First-principles data

YMnC in P4/nmm was studied in PET-OMat-S (machine-learned potential) (remark: without LO-TO splitting), where its top optical phonon equals 527 cm-1.
Within DFT-PBEsol, NiCoB in Ima2 (-1.5% isotropic strain within the (001) plane) is found to have a density of states within about 0.2 eV of the Fermi level of 1.064 states/eV per atom, a spin polarisation near the Fermi level of -43.53 % and a largest spin moment on one atom of 0.657 μB.
When CrNbO4 (alloy, P42/mnm) is measured, the shear modulus is 100 GPa and the Young's modulus is 253 GPa. Within DFT-PBE, chromium niobate (CrNbO4) in Cmmm is found to have a density of states within about 0.2 eV of the Fermi level of 0.158 states/eV per atom, a spin polarisation near the Fermi level of 92.75 %, a shear modulus (Hill average) of 100.1 GPa, a Young's modulus (Hill average) of 258.9 GPa, a largest spin moment on one atom of 2.326 μB and a Poisson's ratio (Hill average) of 0.293.
Experimentally, GaAs (F-43m) has a bulk modulus of 75.3 GPa (293 K). Within GFN1-xTB (tight binding), wurtzite gallium arsenide is found to have a bulk modulus of 54 GPa.
Within PBE0, Cr2ZnO2Se2 in Cm (FM state) is found to have a largest spin moment on one atom of 2.645 μB.
Within DFT-PBEsol, a nanosheet of VWTe4 (fixed WMoTe4 cell) is found to have a density of states within about 0.2 eV of the Fermi level of 0.601 states/eV per atom, a spin polarisation near the Fermi level of -18.12 % and a largest spin moment on one atom of 0.369 μB.
TaHf2NbGe4 in Pmmm (+1.2% biaxial strain in the (001) plane) was studied in DFT-PBEsol, where its volume equals 17.5 Å³/atom.
Within MACE-MPA-0 (machine-learned potential), Ti3Nb3C4 in P3m1 is found to have an energy of formation of -0.56 eV/atom.
Within RPBE, a nanosheet of gallium(II) sulfide (GaS) (remark: without LO-TO splitting) is found to have a top optical phonon of 348 cm-1.
Mg3In3Si2 in Pm (-3.6% biaxial strain in the (001) plane) was studied in DFT-PBE, where its strain normal to the (001) plane equals 3.306 %.
Within DFT-PBE, ordered AlAs0.5Sb0.5 in R3m (+1.5% isotropic strain within the (0001) plane) is found to have a strain normal to the (0001) plane of -0.721 %.
ordered Cd0.5Zn0.5O in P3m1 (+2.25% isotropic strain within the (0001) plane) was studied in DFT (LDA) (remark: without LO-TO splitting), where its top optical phonon equals 556 cm-1.
Within DFT-r2SCAN, moissanite-6H (silicon carbide) is found to have an energy relative to the P3m1 structure of -0.09 meV/atom.
Within DFT-PBE, FeCaO2 in P4/mmm is found to have a net moment of 0.69 μB/atom.
Within DFT-PBE, Ruddlesden-Popper HfSr2O4 in I4/mmm (under an applied pressure of 4 GPa) is found to have a bulk modulus of 141 GPa.
In2YLaO6 in P4/mmm (under an applied pressure of 1.5 GPa) was studied in DFT-r2SCAN, where its volume equals 13.8 Å³/atom.
AlInPAs in P3m1 was studied in PBE+D3(BJ), where its computed band gap equals 0.69 eV.
Ca2BiTaO6 in Pmm2 was studied in revPBE, where its energy of formation equals -2.26 eV/atom.
Within PET-OMat-S (machine-learned potential), Ga8In2As5Sb5 in Cm (+1% isotropic strain within the (001) plane) is found to have an energy relative to the unstrained cell of 1.640 meV/atom and a mean in-plane stress, positive in tension of 0.929 GPa.
mitrofanovite Pt3Te4 in R-3m was studied in rev-vdW-DF2 (remark: doubtful), where its energy of formation equals -0.35 eV/atom.
Within DFT-PBE, ordered Hf0.5Zr0.5O2 in P21/m (+1% uniaxial deformation along [100]) is found to have a computed smallest direct gap of 4.452 eV.
Measurements on unstrained CuInSe2 (I-42d) find a volume of 24.26 Å³/atom (diffraction). Within DFT-r2SCAN, chalcopyrite copper indium diselenide in I-42d (-1.5% isotropic strain within the (001) plane) is found to have a volume of 24.3 Å³/atom.
Ge2SbAsTe5 in P3m1 was studied in rev-vdW-DF2, where its lattice constant a equals 4.213 Å, its lattice constant c equals 16.87 Å, its density equals 6.275 g/cm³, its mean distance to the nearest neighbour equals 2.958 Å, its shortest distance from Sb to its first shell of neighbours equals 3.006 Å and its longest distance from Sb to its first shell of neighbours equals 3.177 Å.
Within DFT-PBEsol, Al2FeLa3O9 in P4/mmm (-2% uniaxial deformation along [001]) is found to have a lattice constant a of 3.805 Å, a lattice constant c of 11.19 Å, a density of 6.874 g/cm³, a mean distance to the nearest neighbour of 2.035 Å, a shortest distance from Fe to its first shell of neighbours of 1.899 Å and a longest distance from Fe to its first shell of neighbours of 1.903 Å.
Within DFT-r2SCAN, Ti2ScKO6 in Amm2 (fixed KScZr2O6 cell) is found to have a hole mass (harmonic mean over directions) of 1.793 m_e.
Within r²SCAN+rVV10, a nanosheet of GeSb2SeTe3 (+1% uniaxial strain along the shortest lattice vector) is found to have a computed smallest direct gap of 0.858 eV.
In experiments on Cd0.75Hg0.25Te (alloy, F-43m), the optical gap is 1.03 eV (film, electrodeposited, annealed at 300 C, optical absorption). Within DFT-PBE, ordered Cd0.75Hg0.25Te in P-43m is found to have a computed band gap of 0.42 eV.
Within SevenNet-l3i5 (machine-learned potential), HfSe2O6 in P21/c is found to have a volume of 16.8 Å³/atom.
Within PET-OMat-S (machine-learned potential), Sr2CoAg in P4/mmm is found to have a shear modulus (Hill average) of 14.74 GPa, a Young's modulus (Hill average) of 37.34 GPa, an elastic constant C11 of 47.02 GPa, an elastic constant C12 of 12.89 GPa, an elastic constant C13 of 18.65 GPa and an elastic constant C33 of 45.92 GPa.
TiNbTaSi6 in P2 was studied in DFT-PBEsol, where its computed band gap equals 0.00 eV.
A nanosheet of AlB3N2P2 (in-plane εxx = εyy = +1.5%) was studied in GFN1-xTB (tight binding), where its energy relative to the unstrained cell equals 5.014 meV/atom and its mean in-plane stress, positive in tension equals 2.582 N/m.
Within rSCAN, K3NaS2O8 in P-3m1 (+2.4% biaxial strain in the (10-10) plane, other dimensions held) (remark: doubtful) is found to have a hole mass (harmonic mean over directions) of 4.812 m_e.